Simulation summary

Crystal  Space group  System  lab value  Functional  Remark  Result
IrSrSi  P4/nmm, no. 129  -  -  MACE-MPA-0 (machine-learned potential)  doubtful: it relaxed to a cell whose proportions differ from the given one's by over 8%  elastic stiffness coefficient c44 33.21 GPa; isotropic Poisson ratio (VRH) 0.156; longitudinal sound speed in the polycrystalline material 3.436 km s⁻¹; S-wave velocity of the polycrystalline material 2.194 km s⁻¹; Debye temperature (elastic) 251.2 K
Sc5Ir6Sn  C2/m  -  -  DFT-HSE06  -  DOS near EF (about ±0.4 eV) 0.220 states/eV per atom
GeSiCSn  Pmm2  -  -  DFT-PBEsol  -  formation energy 0.47 eV per atom
Zr8C4O3  C2/m, no. 12  N atom occupying a C lattice site (NC) (site 3 of 3), substituted fraction x = 1/8  -  DFT-r2SCAN  -  DOS near EF (about ±0.4 eV) 0.352 states/eV per atom
AlCoRu  F-43m, no. 216  neutral Ru vacancy (VRu), relative to the pure elements, supercell of 24 atoms  -  DFT-PBEsol  -  defect formation energy -0.56 eV
AlZn4Au3Ca2  C222, no. 21  -  -  DFT-PBEsol  -  DOS near EF (about ±0.4 eV) 0.417 states/eV per atom
Ni8YMg3  R3m, no. 160  Cd atom occupying a Mg lattice site (CdMg) (next to 4 Mg and 12 Ni), substituted fraction x = 1/12  -  DFT-PBEsol  -  DOS near EF (about ±0.4 eV) 0.921 states/eV per atom
TaW4MoN6  P3m1  O substituting for N (site 2 of 6), 1 in 24  -  DFT-PBEsol  -  ΔE_sub -1.55 eV
Ni3PtCa2  R-3m, no. 166  neutral C interstitial (C_i), relative to the pure elements, supercell of 24 atoms  -  DFT-HSE06  doubtful: it includes the strain energy of another functional's geometry  defect formation energy 0.19 eV
Al4In4As5Sb3  Cm, no. 8  neutral Sb vacancy (VSb) (next to 1 Al and 3 In), supercell size: 32 atoms  -  DFT-r2SCAN  -  average nearest-neighbor outward relaxation at the defect site -0.238 Å; max. displacement of host atoms 0.447 Å
Bi2BaO6  Fddd, no. 70  (0 1 0) facet, t_film = 8.1 Å  bulk Bi2BaO6 (P-31m): band gap = 2.6 eV (powder, 295 K, diffuse reflectance)  HSEsol  -  computed energy gap 2.86 eV
powellite (calcium molybdenum oxide)  -  -  C33 = 125.86 GPa (single crystal), C44 = 36.74 GPa (tetragonal, single crystal, 298 K), Poisson's ratio = 0.291 (293 K, Hill average from single-crystal elastic constants), longitudinal speed of sound = 5.601 km/s (tetragonal, single crystal, 298 K, Hill average of single-crystal constants, adiabatic, ultrasonic pulse), transverse speed of sound = 3.06 km/s (293 K, Hill average from single-crystal elastic constants), Debye temperature = 432.8 K (298 K, from elastic constants, Hill average from single-crystal elastic constants, ultrasonic pulse)  DFT-r2SCAN  -  elastic stiffness coefficient c33 133.9 GPa; elastic stiffness coefficient c44 37.70 GPa; isotropic Poisson ratio (VRH) 0.292; longitudinal sound speed in the polycrystalline material 5.742 km s⁻¹; S-wave velocity of the polycrystalline material 3.111 km s⁻¹; Debye temperature (elastic) 439.4 K
ZnTe (zinc telluride)  P6422, no. 181  (11-20) facet, t_film = 11.4 Å  bulk ZnTe (zincblende, F-43m): band gap = 2.28 eV (300 K)  HISS  -  computed energy gap 1.43 eV
MoWS3Se  Pmc21, no. 26  -  -  optB88-vdW  doubtful: it includes the strain energy of another functional's geometry  formation energy -0.90 eV per atom
α-MoO3  Pnma  Fe substituting for Mo, 25% Fe  undoped MoO3 (orthorhombic layered, Pnma): band gap = 3.0 eV  DFT-HSE06  doubtful  computed largest spacing between adjacent energy levels near the Fermi level 0.800 eV
RhNaRb2Cl6  P-3m1, no. 164  (10-10) facet, t_film = 12.0 Å  -  DFT-HSE06  -  electron affinity 2.87 eV